Simulation summary

With DFT (PBEsol), we obtain for the (110) surface of W4Mo3 (C2/m) (4.3 Å film) a surface energy of 3.54 J/m2.
With HSE06 hybrid DFT, we obtain for a neutral vacant Nb site (Va_Nb) in Nb2CrMn (P4/mmm) (supercell of 32 atoms) a density of states within about 0.4 eV of the Fermi level of 0.647 states/eV per atom.
Calculations on RhPd4Cu5 (P4/mmm) with DFT (PBEsol) yield a density of states within about 0.4 eV of the Fermi level of 1.101 states/eV per atom, a spin polarisation near the Fermi level of -10.24 % and a largest spin moment on one atom of 0.696 μB.
Calculations on Sr2Bi2O5 (P21/c) with r2SCAN meta-GGA yield a lattice constant a of 7.175 Å, a lattice constant b of 7.033 Å and a lattice constant c of 6.306 Å.
Calculations on a neutral Sn-on-Au antisite defect (Sn_Au) in Ni5AuSn2 (Ama2) (48-atom supercell, referenced to the pure elements) with PET-OMAD-S (machine-learned potential) yield a defect formation energy of 0.35 eV.
Calculations on a (101)-oriented SrRuPF surface (P4/nmm) (14.5 Å thick film) with SG4 (remark: doubtful: it includes the strain energy of another functional's geometry) yield a surface energy of 1.19 J/m2.
Calculations on Mg2Cd2Se3Te (Cm) with HSE06 hybrid DFT yield a computed widest gap near the Fermi level of 1.948 eV and a computed gap between filled and empty levels of 1.948 eV.
Calculations on V substituting for Ti (next to 2 As, 3 Ga and 10 Ti) in Ti10Ga3As3 (P-62m) (1 in 20) with SevenNet-l3i5 (machine-learned potential) yield a substitution energy of 0.70 eV.
With HSE06 hybrid DFT, we obtain for Hg6ZnCdTe8 (P1) a computed band gap of 0.30 eV.
With HSE06 hybrid DFT, we obtain for Hg substituting for Cd (next to 2 Se and 2 Te) in MgCd2SeTe2 (Imm2) (1 in 10) (remark: doubtful: it includes the strain energy of another functional's geometry) a substitution energy of 0.76 eV.
With r2SCAN meta-GGA, we obtain for a neutral vacant Sn site (Va_Sn) in Pd9AuSn2 (P4/mmm) (supercell of 24 atoms) a mean outward shift of the defect site's first shell of neighbours of -0.025 Å and a largest shift of a host atom of 0.074 Å.
Calculations on Zr3Ir2RhGa3 (P-62m) with r2SCAN meta-GGA yield a density of states within about 0.2 eV of the Fermi level of 0.467 states/eV per atom.
With r2SCAN meta-GGA, we obtain for Mg on the Si site (Mg_Si) in 3C-silicon carbide (site fraction 1/27) a net spin moment of the cell of 2 μB and a largest spin moment on one atom of 0.208 μB.
Calculations on Hg on the In site (Hg_In) in In4Ga3AlSe8 (P-42m) (site fraction 1/8) with HISS yield a density of states within about 0.4 eV of the Fermi level of 0.148 states/eV per atom.
Calculations on a neutral Lu vacancy (5-fold site) in Lu4B3C4 (P2/m) (44-atom cell, from the pure elements) with OFR2 (remark: doubtful: it includes the strain energy of another functional's geometry) yield a defect formation energy of 5.57 eV.
With r2SCAN meta-GGA, we obtain for a (11-20)-oriented Y2SnC surface (P63/mmc) (3.6 Å thick film) a surface energy of 1.00 J/m2.
With DFT (PBEsol), we obtain for lithium superoxide (Pa-3) a volume of 9.1 Å³/atom. When LiO2 (Fm-3m) is measured, the volume is 8.59 Å³/atom (diffraction).
With r2SCAN meta-GGA, we obtain for the (10-11) surface of In3Se2 (R-3m) (3.5 Å film) a mean distance to the nearest neighbour of 2.713 Å, a distance between the film's outermost nuclei of 1.685 Å and a shortest distance between two atoms of 2.708 Å.
With DFT (PBEsol), we obtain for a (010)-oriented AgBi2Se3Cl surface (P21/m) (10.2 Å thick film) a surface energy of 0.45 J/m2.
Calculations on a 2D slab of Hf2PtSe4Te2 (Cm) (layer count 1) with optB88-vdW (remark: doubtful) yield an electron affinity of 4.71 eV.
Calculations on a (11-20)-oriented Ta2MoN3 surface (P-6m2) (8.7 Å thick film) with HSE06 hybrid DFT (remark: doubtful: it includes the strain energy of another functional's geometry) yield a surface energy of 2.70 J/m2.
With MS-B86bl, we obtain for ScNiGa (Imma) a density of states within about 0.4 eV of the Fermi level of 0.654 states/eV per atom.
With HISS, we obtain for a (0001)-oriented Ag8Cu surface (R-3) (6.9 Å thick film) a computed band gap of 0.00 eV.
Calculations on a (010)-oriented CuSnSbSe3 surface (P21/m) (10.0 Å thick film) with DFT (PBEsol) yield a surface energy of 0.37 J/m2.